triclinic BiBr4Se2 (P-1) | r²SCAN+rVV10 | bismuth 6s occupation number per atom: 2.0 | band center ε_6s − E_VBM of occupied Bi states: -9.51 eV | bismuth 6p occupation number per atom: 2.0 | selenium 4p occupation number per atom: 3.8 | bromine 4p occupation number per atom: 5.4 | band center ε_4p − E_VBM of occupied Br states: -1.64 eV
Hf3Ni2RhGa3 (P-62m) | r²SCAN | gallium 4s occupation number per atom: 1.1 | centre of gravity of the occupied Ga 4s states with respect to the Fermi energy: -7.18 eV | gallium 4p occupation number per atom: 2.4 | centre of gravity of the occupied Ga 4p states with respect to the Fermi energy: -3.07 eV
MgMnNi4 (F-43m) | r²SCAN with spin–orbit coupling | net spin magnetization: 0.94 T
orthorhombic CoNdO3 | r²SCAN+U | modulus of rigidity: 105 GPa | elastic modulus: 269 GPa | Poisson's ratio: 0.28 | ρ: 7.74 g cm⁻³ | hydrostatic bulk modulus: 198 GPa | A^U: 0.27; vs experiment: density = 7.738 g/cm³ (perovskite, from unit-cell volume), bulk modulus = 165 GPa (295 K, lattice parameters under high pressure)
ScHf2Rh3 (P4/mmm) | r²SCAN | λ at the reflectance dip: 460 nm | reflectance at the dip: 31 %
monoclinic CuScSi (P2_1/m) | HSE06 | theoretical bandgap energy: 0.0 eV
rhombohedral CaSb2Te4 (R-3m), 121Sb Mössbauer effect | r²SCAN+rVV10 | isomer shift at Sb nuclei (InSb standard): -6.72 mm/s | quadrupole coupling eQV_zz at the Sb site: -0.31 mm/s | electric field gradient Vzz at Sb: 0.71 ×10²¹ V/m² | EFG asymmetry parameter η at the Sb site: 0.00
orthorhombic NbSn2Ti3 (Cmmm) | r²SCAN | DOS(EF): 0.60 per eV per atom
KV2O4(IO3)3 (Ima2) | r²SCAN | VB1–VB2 splitting: 0.00 eV
monoclinic C14H20Br3IN2 (C2/c) | HSE06 | theoretical bandgap energy: 3.5 eV
tetragonal Ba2CaGa2O6 (I4/mmm) | r²SCAN | VB1–VB2 splitting: 0.18 eV
Na4Sc3InS8 (R-3m) | r²SCAN with spin–orbit coupling | energy separation of the spin-split valence bands: 0.00 meV | α (VB spin splitting): 0.00 eV Å | magnitude of the conduction-band spin splitting: 0.00 meV | SOC-induced spin-splitting parameter α (conduction band): 0.00 eV Å
monoclinic Sb2SeSnY4 (P2/m) | r²SCAN+rVV10 | avg. Bader charge (Y): 1.72 e | avg. Bader charge (Sn): -1.87 e | avg. Bader charge (Sb): -1.75 e | avg. Bader charge (Se): -1.50 e
La2RhPtGe4 (Amm2) | r²SCAN | C44: 53.3 GPa | C55: 50.2 GPa | C66: 35.3 GPa
Ra2InSbO6 (Fm-3m) | HSE06 | theoretical bandgap energy: 2.2 eV
IrCuSn2 (P-3m1) | r²SCAN | real part ε1 of the complex permittivity for 633 nm light: -6.3 | ε2 at 633 nm: 20
monoclinic Al7Ga2Mo2 (C2/m) | r²SCAN | unscreened free-carrier plasma energy ħω_p: 3.20 eV | smallest principal value of unscreened ħω_p: 1.93 eV | lowest volume plasmon energy Ep: 17.30 eV | percentage of solar radiation absorbed by an opaque slab: 49 % | visible light transmission (VLT) through a 10 nm film: 20 % | hyperbolic spectral bandwidth Δ(ħω): 0.00 eV
tetragonal BaGaRuZn2 (P4/mmm) | r²SCAN (remark: metallic, and in good metals electrons carry most of the heat) | Pugh's ratio B/G: 2.26 | longitudinal sound velocity vL: 4.30 km/s | speed of sound (transverse waves): 2.27 km/s | mean acoustic wave velocity: 2.54 km/s | Debye characteristic temperature: 265 K | κL,min: 0.61 W/(m K)
monoclinic Br2CaI2Sr (C2/m) | r²SCAN+rVV10 | energy above the ground-state hull: 42 meV atom⁻¹ | atomisation energy per atom: 3.77 eV per atom | ρ: 3.82 g cm⁻³ | energy of formation including the spin-orbit interaction: -2.090 eV per atom
monoclinic I5SbTl2 (C2/m) | r²SCAN+rVV10 | avg. Bader vol. (Tl): 36.4 Å3 | avg. Bader vol. (Sb): 22.9 Å3 | avg. Bader vol. (I): 47.3 Å3
orthorhombic AsSbSr2Zn (Cmc2_1) | r²SCAN+rVV10 | m*_DOS (electrons): 1.1 m0 | Nc at 300 K: 3e+19 cm⁻³ | splitting between the lowest and second-lowest conduction bands: 0.75 eV | hole mass: 0.24 m0 | hole DOS mass mdh: 0.32 m0 | NV (300 K): 4.5e+18 cm⁻³
orthorhombic CLa3O2 (Immm) | r²SCAN | resistivity × MFP, worst axis: 22.3 ×10⁻¹⁶ Ω m²
orthorhombic InMg6Rh5 (Immm) | r²SCAN | lightness (L*): 84 | CIELAB red-green coordinate a*: -2 | color parameter b*: 9 | C*: 9
orthorhombic IrPt5Sc6 (Cmmm) | r²SCAN | formation energy per atom: -1.3 eV per atom